Simulation summary

When ordered Zn₄Al₀.₅Ga₀.₅ (space group C2/m) (-1.5% biaxial strain in the (001) plane, other dimensions held) is calculated with DFT-r2SCAN (remark: doubtful), the ΔE vs. the undeformed cell is 4.260 meV per atom. As measured, SrNbNO2 (alloy, I4/mcm) has a band gap of 1.9 eV (optical absorption edge). We ran MN12-SX on SrNbNO₂ (space group P4/mmm) and found that its computed band gap Eg is 1.45 eV.